rhombohedral Al₃GaO₆ (space group R3̄) | HSE06@PBE | computed band gap 6.65 eV [experiment: Al3GaO6 (alloy, R-3c): band gap 7.88 eV (film, XPS energy-loss onset)]
ZrSnS2Se2 (space group P3m1), +1% uniaxial strain along [1-100] | LDA | cell volume per atom 22.8 Å³/atom
orthorhombic TiSn₃O₈ (space group Cmmm) | PBEsol | theoretical density 6.262 g/cm3 | mean nearest-neighbour (NN) spacing 2.006 Å | unit cell dimension a 6.678 Å | lattice parameter b 6.688 Å | lattice parameter c 6.317 Å | average nearest-neighbor distance at the 6-coordinate Sn site 2.068 Å
monoclinic BiSbS₃ (space group C2), +1.2% biaxial strain in the (100) plane | PBE | directional harmonic mean hole mass ⟨1/mh*⟩⁻¹ 1.104 mₑ | energy difference ΔE with respect to the unstrained lattice 0.726 meV per atom | avg. in-plane stress (+ = tension) 0.436 GPa
monoclinic TaMoC₂ (space group C2/m) | PET-MAD-S 1.6 (machine-learned potential) | wavenumber of the lowest-lying optical phonon at the Brillouin zone centre (negative if imaginary) -83.27 cm-1
MoTe₂, 2D slab, +2.4% biaxial strain in its plane | PBEsol | E_vac − E_CBM 4.04 eV
tetragonal Ca₂BiTaO₆ (space group P4/mmm), on the lattice of Sr2BiTaO6 | PBE | mean nearest-neighbour (NN) spacing 2.241 Å | average nearest-neighbor distance at the 12-coordinate Ca site 3.031 Å
tetragonal ZrGeO₄ (space group I4₁/a) | PBE | computed band gap 3.79 eV
PbTa3C2Ge2 (space group Cmm2) | r2SCAN | electronic density of states near the Fermi level (within about 0.2 eV) 0.577 states/eV per atom
tetragonal ScGa₂AlN₄ (space group P4̄2m) | LDA (remark: doubtful: it includes the strain energy of another functional's geometry) | E_form -1.18 eV atom⁻¹
HfW3S4O4 (space group Cmmm) | PBE | cell volume per atom 15.2 Å³/atom
spinel Zr₃N₄ | LDA | electron effective mass m* 0.24 mₑ
tetragonal CdCuO₂ (space group P4̄m2) | PET-OMat-S (machine-learned potential) | K0 107 GPa
cubic perovskite CsCdF3 (space group Pm-3m), -2.4% biaxial strain in the (001) plane | PBEsol (remark: doubtful) | directional harmonic mean hole mass ⟨1/mh*⟩⁻¹ 0.883 mₑ
quartz-type GeO₂ | SevenNet-l3i5 (machine-learned potential) | elastic stiffness constant C44 33.57 GPa | Hill-averaged Poisson ratio 0.227 | longitudinal wave velocity of the polycrystalline aggregate 4.274 km s⁻¹ | S-wave velocity of the polycrystalline material 2.540 km s⁻¹ | Debye temperature ΘD from the average sound velocity 344.1 K [experiment: C44 37 GPa (single crystal, Brillouin scattering), longitudinal speed of sound 4.1 km/s (α-quartz, polycrystal), transverse speed of sound 2.55 km/s (α-quartz, polycrystal); GeO2 (amorphous): Poisson's ratio 0.214 (glass), Debye temperature 307 K (from elastic constants, sound velocities)]
rhombohedral La₂FeAlO₆ (space group R3̄), +0.8% biaxial strain in the (0001) plane | PBE | maximum spin magnetic moment on a single atom 3.999 μ_B